Compound; Space group; Functional; Calculated electronic band gap [eV]; measured
rhombohedral Th2MgLi2N4; R-3m; HSE06+D3; 3.0; -
cubic rubidium perchlorate; F-43m; DFT-r2SCAN; 6.1; -
hexagonal Co5Sc; P6/mmm; DFT-PBE; 0.0; -
orthorhombic tellurium(VI) oxide; Cmcm; DFT-HSE06; 2.8; TeO3 (VF3-type rhombohedral (phase I, beta-TeO3), R-3c): band gap 3.25 eV (powder)